First-principles data

compound, space group, case, functional, remark, result, experiment
orthorhombic ordered Sc0.5Al0.5N, "Pmc21, No. 26", -, r2SCAN meta-GGA, -, static dielectric constant 11.9, -
Zr3O, Cmmm, -, r2SCAN meta-GGA, -, density 6.77 g/cm³; energy above competing phases -9 meV/atom; states at Fermi level 0.44 per eV per atom, -
MgNi5B2, Immm, -, r2SCAN meta-GGA, -, density 6.80 g/cm³; energy above competing phases 86 meV/atom; cohesive energy 4.91 eV/atom; states at Fermi level 0.43 per eV per atom, -
BaCaTi2O6, P4/mmm, -, r2SCANh, -, magnetic moment 0.00 μB per atom, -
popovite (Cu5O10As2), -, -, "Meep, on r2SCAN+U with the gap of HSE06", -, wire-grid extinction ratio at 365 nm 0.8 dB; wire-grid transmittance at 365 nm 94 %, -
CdAs2, I4122, -, an optimally tuned hybrid with spin-orbit coupling, -, calculated band gap 0.90 eV, band gap 1.0 eV (298 K)
MgHf4N5, I4/m, -, r2SCAN meta-GGA, -, "spin polarisation of the current, negative for the minority spin 0.00 %; lowest plasma frequency of any direction 5.27 eV; highest plasma frequency of any direction 7.76 eV; resistivity times mean free path 12.5 10⁻¹⁶ Ω m²; resistivity times mean free path, along the best axis 8.2 10⁻¹⁶ Ω m²; resistivity times mean free path, along the worst axis 17.1 10⁻¹⁶ Ω m²", -
tetragonal yttrium pyrogermanate, -, -, r2SCAN meta-GGA, -, density 5.02 g/cm³; energy above competing phases 8 meV/atom; cohesive energy 6.11 eV/atom, -
orthorhombic Ga4NiMg, "Cmcm, No. 63", -, r2SCAN meta-GGA, -, magnetic moment 0.00 μB per atom, -
rhombohedral AuAgPd2, "R3m, No. 160", -, r2SCAN meta-GGA, -, formation energy -0.05 eV per atom, -
NaCl-type dysprosium antimonide, -, -, r2SCAN meta-GGA, -, volume 29.6 Å³ per atom, volume 29.12 Å³/atom (diffraction)
triclinic TaSbO4, "P-1, No. 2", -, HSE06 hybrid DFT, -, calculated least direct gap 3.76 eV; calculated band gap with spin-orbit coupling 3.66 eV, "TaSbO4 (phase not stated): band gap 3.7 eV (powder); TaSbO4 (Pna21): band gap 3.7 eV (powder, diffuse reflectance)"
orthorhombic CuNa3O2, "Ibam, No. 72", -, TASK, -, calculated excess of the least direct gap over the band gap in TASK 0.08 eV, -
ZrTiC2, R-3m, -, r2SCAN meta-GGA, -, bulk modulus 242 GPa, -
orthorhombic potassium metavanadate (KVO3), "Pbcm, No. 57", -, HSE06 hybrid DFT, -, volume 16.3 Å³ per atom, volume 15.87 Å³/atom (diffraction)
monoclinic Zn7Pt4Ca3, "C2/m, No. 12", -, r2SCAN meta-GGA, -, calculated band gap 0.00 eV, -
BaSn3O4, P-62c, (21-30) surface, r2SCAN+rVV10, -, surface energy 0.60 J/m², -
monoclinic Tl3BS3, "P21/m, No. 11", -, r2SCAN meta-GGA, -, density 6.57 g/cm³; energy above competing phases -17 meV/atom; cohesive energy 3.56 eV/atom, -
tetragonal ZnPd7P2, "I4/mmm, No. 139", -, "phonons alone in PBEsol, at 300 K", -, mean free path of electrons at 300 K 10.5 nm, -
YCo4B, P6/mmm, (10-11) surface, r2SCAN meta-GGA, -, surface energy 2.16 J/m², -
orthorhombic strontium azide (Sr(N3)2), "Fddd, No. 70", (021) surface, r2SCAN meta-GGA, -, surface energy 0.32 J/m², -
Ba3MgSi8, R32, (10-11) surface, r2SCAN meta-GGA, -, surface energy 0.67 J/m², -
trigonal Al2PrSi2 (10-13), "P-3m1, No. 164", -, r2SCAN+rVV10, -, work function 4.22 eV, -
monoclinic ZrHf3N (11-1), "Pm, No. 6", -, r2SCAN meta-GGA, -, surface energy 1.99 J/m², -
orthorhombic V5B6, "Cmmm, No. 65", -, "phonons alone in r2SCAN, at 300 K", -, "mean free path of electrons at 300 K in r2SCAN, with any correction for spin-orbit coupling 10.2 nm; phonon-limited resistivity at 300 K in r2SCAN, with any correction for spin-orbit coupling 12.57 μΩ cm", -
luzonite-type Ga0.75Al0.25As (310), -, -, r2SCAN meta-GGA, perhaps lowered by a distortion, surface energy 0.98 J/m², -
Mg2CdWO6, P21, -, r2SCAN meta-GGA, -, magnetic moment 0.00 μB per atom, -
monoclinic Al5As3Se3, "Cm, No. 8", carriers: both, "PBEsol, with the gap widened to HSE06's", -, electronic permittivity with the gap widened to HSE06's 6.7; static permittivity with the gap widened to HSE06's 9.4, -
monoclinic Rb2GeS3, "C2/m, No. 12", -, HSE06 hybrid DFT, -, volume 31.8 Å³ per atom, "volume 30.40 Å³/atom (296 K, diffraction)"
orthorhombic ErGeH, "Cmcm, No. 63", -, r2SCAN+rVV10, 4f levels left out, calculated band gap 0.00 eV, -
monoclinic Sn2MnLi4Se7 (010), "Cc, No. 9", -, r2SCAN meta-GGA, -, surface energy 0.41 J/m², -
Bi2Si3O9, P63/m, -, r2SCAN meta-GGA, -, density 5.56 g/cm³; energy above competing phases 3 meV/atom; cohesive energy 5.60 eV/atom, -